Computed values

| compound | symmetry | case | theory | remark | result | experiment |
|---|---|---|---|---|---|---|
| InAl2GaAs2Sb2 | Pm | +1.5% biaxial strain in the (010) plane | PBEsol | without LO-TO splitting | maximum zone-center phonon frequency (no LO-TO splitting) 338 cm^-1 | - |
| AgRb2GaF6 | P-3m1 | - | PET-MAD-S 1.6 (machine-learned potential) | - | G_VRH 9.90 GPa; Hill Young's modulus EH 25.72 GPa; single-crystal elastic constant C11 37.10 GPa; single-crystal elastic constant C12 12.48 GPa; single-crystal elastic constant C13 4.68 GPa; single-crystal elastic constant C33 80.40 GPa | - |
| AgIn₂NaSe₃Te | P1, #1 | - | r2SCAN | - | formation energy from the elements -0.7 eV atom⁻¹ | - |
| PdTi₄Zn | Cmmm, #65 | - | HISS | - | G_VRH 69.08 GPa; Hill Young's modulus EH 178.8 GPa; isotropic Poisson ratio (VRH) 0.294; polycrystalline P-wave velocity 6.128 km/s; transverse acoustic velocity vT in polycrystalline form 3.311 km/s; Debye temperature (elastic) 437.1 K | - |
| CdZn3Te4 | Pmm2 | - | LDA | - | calculated min. direct gap 0.765 eV | - |
| AgCuIn₂ | Amm2, #38 | - | PET-OMat-S (machine-learned potential) | - | compression modulus 61 GPa | - |
| cubic Cu₃N | - | - | LDA | without LO-TO splitting | maximum zone-center phonon frequency (no LO-TO splitting) 710 cm^-1 | Cu3N (cubic anti-ReO3, Pm-3m): highest zone-centre phonon = 629.1 cm⁻¹ (film, FTIR reflectivity and transmissivity) |
| AsSr | Immm, #71 | - | r2SCAN | - | volume per atom 33 Å³ per atom | - |
| Hf₂SSe₅Sn | P3m1, #156 | +1.6% axial strain in the [11-20] direction | rVV10 | - | volume per atom 26 Å³ per atom | - |
| CuGa₂PdSr | I-4m2, #119 | - | PBEsol | - | density of states within about 0.2 eV of the Fermi energy 0.472 states/eV per atom; direction-averaged Drude plasma frequency 5.410 eV; Drude ħω_p (ab-plane component) 5.512 eV; Drude ħω_p (c-axis component) 5.199 eV; direction-averaged ρλ 12.72 10⁻¹⁶ Ω m²; ρλ perpendicular to the c-axis 11.47 10⁻¹⁶ Ω m² | - |
| BiInS₅Sr₂ | Cmc2₁, #36 | - | rev-vdW-DF2 | doubtful: it includes the strain energy of another functional's geometry | formation energy from the elements -1.4 eV atom⁻¹ | - |
| V3Al | Pm-3n | - | LDA | - | magnetic moment per atom 0.0 μB per atom | - |
| GaSc₃Zn₂ | P-3m1, #164 | ε_biax = +0.8% in the (0001) plane | PET-OMat-S (machine-learned potential) | - | volume per atom 19 Å³ per atom | - |
| SnSiC2 | Cm | - | PBEsol | - | theoretical density 5.362 g/cc; average nearest-neighbor distance ⟨dNN⟩ 1.814 Å; length of lattice vector a 5.897 Å; b-axis lattice constant 9.784 Å; c-axis lattice parameter 5.940 Å; conventional unit cell angle β 112.2 deg | - |
| pyrite-type GeN₂ | - | P = 5 GPa | mBJ | - | calculated min. direct gap 4.401 eV | - |
| FeSn₄ | I4/mmm, #139 | - | optB86b-vdW | - | density of states within about 0.4 eV of the Fermi energy 0.618 states/eV per atom | - |
| CsK₂RbS₂ | P4mm, #99 | - | PET-MAD-S 1.6 (machine-learned potential) | - | G_VRH 7.22 GPa; Hill Young's modulus EH 19.06 GPa; single-crystal elastic constant C11 31.72 GPa; single-crystal elastic constant C12 4.62 GPa; single-crystal elastic constant C13 13.86 GPa; single-crystal elastic constant C33 31.63 GPa | - |
| MoN₃Sc | Pmc2₁, #26 | - | r2SCAN | - | formation energy from the elements -1.0 eV atom⁻¹ | - |
| Au2Ni3AgIn2 | C222 | - | r2SCAN | - | density of states within about 0.2 eV of the Fermi energy 0.541 states/eV per atom | - |
| Al₄PtRh₃ | Pmmm, #47 | - | HSE06 | - | density of states within about 0.2 eV of the Fermi energy 0.214 states/eV per atom | - |
| cubic Al₃Ti | - | +1% axial strain in the [110] direction | PBEsol | - | lowest zone-center optical phonon frequency (negative if imaginary) 257.1 cm^-1 | - |
| wurtzite CdTe | P6₃mc, #186 | ε_biax = +1% in the (11-20) plane | SevenNet-l3i5 (machine-learned potential) | without LO-TO splitting | maximum zone-center phonon frequency (no LO-TO splitting) 129 cm^-1 | unstrained CdTe (F-43m): highest zone-centre phonon = 141 cm⁻¹ (Raman scattering) |
| AgCuIn₂Ni₂ | P3m1, #156 | ε_biax = -2% in the (11-20) plane | HSEsol | - | calculated band-gap energy 0.0 eV | - |
| Cs2GeCl5I | I4mm | - | BEEF-vdW | - | calculated band-gap energy 1.1 eV | - |